Simulation summary

rVV10 run on trigonal manganese telluride (MnTe2) in P-3m1, No. 164 finished: compression modulus = 36 GPa [experiment: MnTe2 (Pa-3): bulk modulus 34.6 GPa (high-pressure neutron powder diffraction)]
LAK run on orthorhombic ScGe2NbO6 in Amm2, No. 38 (remark: doubtful: it includes the strain energy of another functional's geometry) finished: formation energy per atom = -2.40 eV/atom
HSE06 run on monoclinic LaThN2I in P2_1/m, No. 11, pressure: 3 GPa finished: theoretical minimum direct band gap = 3.122 eV
HSE06 run on tetragonal Hf5Ta3V4 intermetallic in I4mm, No. 107 finished: theoretical band gap = 0.00 eV
PET-OMat-S (machine-learned potential) run on MgSiO3 post-perovskite in Cmcm, +1% uniaxial strain along [010] finished: strain energy = 0.995 meV per atom, uniaxial tensile stress (negative in compression) = 3.728 GPa
PBEsol run on orthorhombic cobalt gallium germanide (Co3Ga2Ge) in Cmmm, No. 65 finished: near-Fermi-level density of states (DOS, window half-width ≈ 0.2 eV) = 0.486 states/eV per atom, spin polarisation of the electronic states near the Fermi level = 37.29 %, highest spin moment of any atom = 0.536 μ_B
HSE06 run on Fe2BiSbO8 in Immm (remark: not the ground state) finished: formation energy per atom = -1.32 eV/atom
PET-MAD-S 1.6 (machine-learned potential) run on orthorhombic magnesium cadmium zinc sulfide (Mg2Cd2ZnS5) in Imm2, No. 44 finished: formation energy per atom = -1.20 eV/atom